Simulation summary

## CsBF4 in Pnma
r²SCAN results
E_form: -3.26 eV/atom
experiment: formation enthalpy -1888 kJ/mol (298.15 K, National Bureau of Standards critical evaluation of thermochemical measurements)

## YbFe2P2 in I4/mmm
r²SCAN results
magnitude of the Fe spin magnetic moment with spin-orbit coupling: 0.69 μ_B

## Cu3Sn4O12 in Im-3
r²SCAN results
volume: 11.5 Å³/atom

## Rb4CuAgAs2 in C2/m
r²SCAN + SOC results
r2SCAN band gap with spin-orbit coupling: 1.40 eV

## CuAsS in R-3m
r²SCAN+rVV10 results
average QTAIM charge of Cu: 0.60 e
average QTAIM charge of As: 0.10 e
average QTAIM charge of S: -0.69 e

## Sc7Rh2S2 in Imm2
r²SCAN results
imaginary part of the dielectric constant due to interband transitions at 3 eV: 10
imaginary part of the dielectric constant due to interband transitions at 5 eV: 7.6

## ThCoGa in P-62m
r²SCAN results
real part of the dielectric constant at a wavelength of 633 nm: 0.76
imaginary permittivity ε″ at 633 nm: 25

## Na2GaRhO4 in P2/m
r²SCAN shifted to the HSE06 gap results
optical absorption edge at 1 μm⁻¹ (direct transitions only): 3.92 eV
calculated absorption onset relative to the band gap: 0.54 eV
optical absorption edge at 10 μm⁻¹ (direct transitions only): 4.20 eV
coefficient of direct absorption for 589 nm light: 0.00 per μm
photovoltaic efficiency limit of a 0.5 μm film from direct optical transitions: 0.1 %

## Sb3TeSe6 in P21/m
r²SCAN+rVV10 results
Sb 5s orbital occupancy per atom: 1.9
centroid of the occupied Sb 5s PDOS (EF = 0): -9.12 eV
Sb 5p orbital occupancy per atom: 2.5
Te 5s orbital occupancy per atom: 1.9
centroid of the occupied Te 5s PDOS (EF = 0): -12.48 eV
Te 5p orbital occupancy per atom: 3.5

## Cu3In3SiSe8 in P-4
r²SCAN+rVV10 results
conduction-band density-of-states effective mass: 0.12 m_0
electron effective density of states (Nc) at room temperature: 1e+18 cm^-3
energy offset of the second conduction band from the first: 1.08 eV
effective mass of holes: 0.85 m_0
hole DOS mass mdh: 1.6 m_0
effective density of states in the valence band at room temperature: 5.1e+19 cm^-3

## Zr2Cr3Fe in C2/m
r²SCAN results
dNN(Cr–Fe): 2.54 Å
minimum Cr–Cr interatomic distance: 2.56 Å
dNN(Zr–Cr): 2.89 Å

## Ti4Mn3Cu in P4/mmm
r²SCAN results
D_calc: 6.32 g/cm^3

## Ta2Ni2Pt in P4/mbm
r²SCAN results
E_form: -0.45 eV/atom

## Pb3O2(OH)Cl in Pmc21
r²SCAN+rVV10 shifted to the HSE06 gap results
optical absorption edge at 1 μm⁻¹ (direct transitions only): 3.16 eV
calculated absorption onset relative to the band gap: 0.11 eV
optical absorption edge at 10 μm⁻¹ (direct transitions only): 4.02 eV
coefficient of direct absorption for 589 nm light: 0.00 per μm
photovoltaic efficiency limit of a 0.5 μm film from direct optical transitions: 3.0 %

## Hf2Co3Zn2 in C2/m
r²SCAN results
magnitude of the Zn quadrupole coupling constant: 4.89 MHz
highest pure quadrupole resonance frequency of zinc: 1.43 MHz

## Ca2Nb2O7 in Cmc21
r²SCAN results
CBM effective mass: 1.80 m_0

## Ba3PtO4 in I4/mmm
r²SCAN results
Pugh's ductility index (B/G): 2.76
compressional wave velocity: 4.22 km s⁻¹
transverse sound velocity: 2.08 km s⁻¹
average sound velocity: 2.34 km s⁻¹
T_Debye: 265 K
κph,min: 0.67 W/(m K)

## ordered Mg0.5Cd0.5PuO4 in Cmmm
r²SCAN results
E_form: -2.49 eV/atom

## Pt5GeSi in P4/mmm
r²SCAN results
Pt 5d orbital occupancy per atom: 9.0
centroid of the occupied Pt 5d PDOS (EF = 0): -3.69 eV
Ge 4s orbital occupancy per atom: 1.6
centroid of the occupied Ge 4s PDOS (EF = 0): -9.01 eV
Ge 4p orbital occupancy per atom: 2.6
centroid of the occupied Ge 4p PDOS (EF = 0): -5.31 eV

## Sc4Co2Ag in R-3m
r²SCAN results
compression modulus: 77 GPa

## Ba2Sb2As in Immm, Mössbauer signal from 121Sb nuclei
r²SCAN+rVV10 results
Sb Mössbauer isomer shift with respect to InSb: -0.87 mm/s
eQV_zz(Sb): 17.35 mm/s
Vzz(Sb): -39.6 ×10²¹ V/m²
ηQ(Sb): 0.70

## Na2Al2ZrS6 in C2/m
r²SCAN shifted to the HSE06 gap results
refractive index at 589 nm normal to the ab plane: 2.31
index of refraction for a-polarized light (589 nm): 2.61
index of refraction for b-polarized light (589 nm): 2.62

## NiIr4In5 in P4/mmm
r²SCAN results
electronic DOS at the Fermi energy: 0.37 per eV per atom

## Y2Pt3GaSn4 in P-4m2
r²SCAN results
total DOS at the Fermi energy calculated with SOC: 0.23 per eV per atom

## V3OF11 in P1
r²SCAN+U+rVV10 results
Vzz(O): -4.26 ×10²¹ V/m²
ηQ(O): 0.11
magnitude of the O quadrupole coupling constant: 2.63 MHz
highest pure quadrupole resonance frequency of oxygen: 0.788 MHz

## PbYbCuSe3 in Pnma
r²SCAN results
magnitude of the Yb spin magnetic moment with spin-orbit coupling: 0.45 μ_B

## KDy(SeO4)2 in P-3
HSE06 results
remark: 4f levels left out
calculated energy gap: 6.05 eV

## BaInSn in P-6m2
r²SCAN results
Ba 5p orbital occupancy per atom: 6.0
centroid of the occupied Ba 5p PDOS (EF = 0): -14.14 eV
In 5s orbital occupancy per atom: 1.2
centroid of the occupied In 5s PDOS (EF = 0): -6.23 eV
In 5p orbital occupancy per atom: 2.5
centroid of the occupied In 5p PDOS (EF = 0): -2.71 eV

## Ag3Sb2F18 in P21/c
r²SCAN+rVV10 results
in-plane effective electron mass m*e,∥: 11 m_0
conduction-band density-of-states effective mass: 15 m_0
electron effective density of states (Nc) at room temperature: 1.5e+21 cm^-3
energy of the next same-spin conduction band above the lowest conduction band: 0.28 eV
hole DOS mass mdh: 19 m_0
effective density of states in the valence band at room temperature: 2.1e+21 cm^-3

## Cs2CoF6 in Fm-3m
r²SCAN+U results
effective density of states in the valence band at room temperature: 4.4e+20 cm^-3
ΔE to next VB (same spin): 0.00 eV
splitting between the highest spin-up and highest spin-down valence states: 0.38 eV

## AuGe5Te4 in Cm
r²SCAN+rVV10 results
Au 5d PDOS at EF (states/eV/Au atom): 0.075
Ge 4s PDOS at EF (states/eV/Ge atom): 0.033
Ge 4p PDOS at EF (states/eV/Ge atom): 0.28
Te 5s PDOS at EF (states/eV/Te atom): 0.012
Te 5p PDOS at EF (states/eV/Te atom): 0.10

## CsAgPuCl5 in C2/c
r²SCAN+rVV10 results
magnitude of the Pu spin magnetic moment with spin-orbit coupling: 4.55 μ_B
net μ_spin (SOC): 4.86 μB per formula unit